DFT results

monoclinic SnO₂ (space group C2/m, No. 12) / GGA-PBEsol (remark: without LO-TO splitting) / top optical phonon 724 cm-1; vs measured: SnO2 (rutile, P42/mnm): highest zone-centre phonon = 776 cm⁻¹ (single crystal, B2g, Raman)
LuOsSi3 (space group I4mm) / MACE-MPA-0 (machine-learned potential) (remark: without LO-TO splitting) / top optical phonon 411 cm-1
cubic perovskite SrFeO3 (space group Pm-3m) / HISS (remark: without LO-TO splitting) / top optical phonon 553 cm-1; vs measured: highest zone-centre phonon = 559 cm⁻¹ (cubic perovskite, 300 K, far-infrared ellipsometry)
delta-GaSe (space group P63mc), -1% uniaxial strain along [11-20] / rVV10 (remark: without LO-TO splitting) / top optical phonon 289 cm-1; vs measured: unstrained GaSe (ε, P-6m2): highest zone-centre phonon = 307.8 cm⁻¹ (single crystal, 298 K, A1', highest Raman-active mode, Raman scattering)
cubic RuRhCdSn (space group F4̄3m, No. 216) / SOGGA11 (remark: without LO-TO splitting) / top optical phonon 177 cm-1
cubic Co₂GaGe (space group Fm3̄m, No. 225), +4.5% biaxial strain in the (001) plane, other dimensions held / MACE-MPA-0 (machine-learned potential) (remark: without LO-TO splitting) / top optical phonon 171 cm-1
rhombohedral Zr₃S₅Se (space group R3, No. 146) / r2SCAN+rVV10 (remark: without LO-TO splitting) / top optical phonon 323 cm-1
hexagonal Ti₂Sn (space group P6₃/mmc, No. 194), -1.5% biaxial strain in the (0001) plane / PET-OMat-S (machine-learned potential) (remark: without LO-TO splitting) / top optical phonon 268 cm-1
tetragonal CsCaH₂F (space group P4/mmm, No. 123) / SOGGA (remark: without LO-TO splitting) / top optical phonon 1051 cm-1
tetragonal NbMoPd (space group P4/nmm, No. 129), -2% biaxial strain in the (001) plane / HSE (remark: without LO-TO splitting) / top optical phonon 289 cm-1
monoclinic Cs₂SrMg₂S₄ (space group C2/m, No. 12) / HSE (remark: without LO-TO splitting) / top optical phonon 390 cm-1
orthorhombic Nb₅Ag (space group Cmmm, No. 65), -3% uniaxial strain along [100] / HSE (remark: without LO-TO splitting) / top optical phonon 239 cm-1
tetragonal ordered Mg₁.₅Cd₀.₅Cu (space group P4/mmm, No. 123) / GGA-PBEsol (remark: without LO-TO splitting) / top optical phonon 290 cm-1
NiAs-type IrSb / GGA-PBEsol (remark: without LO-TO splitting) / top optical phonon 182 cm-1
monoclinic Ca₄Au₂SbP (space group P2/m, No. 10) / r²SCAN (remark: without LO-TO splitting) / top optical phonon 238 cm-1
hexagonal Xe (space group P6₃/mmc, No. 194), at 1.5 GPa / rVV10 (remark: without LO-TO splitting) / top optical phonon 79 cm-1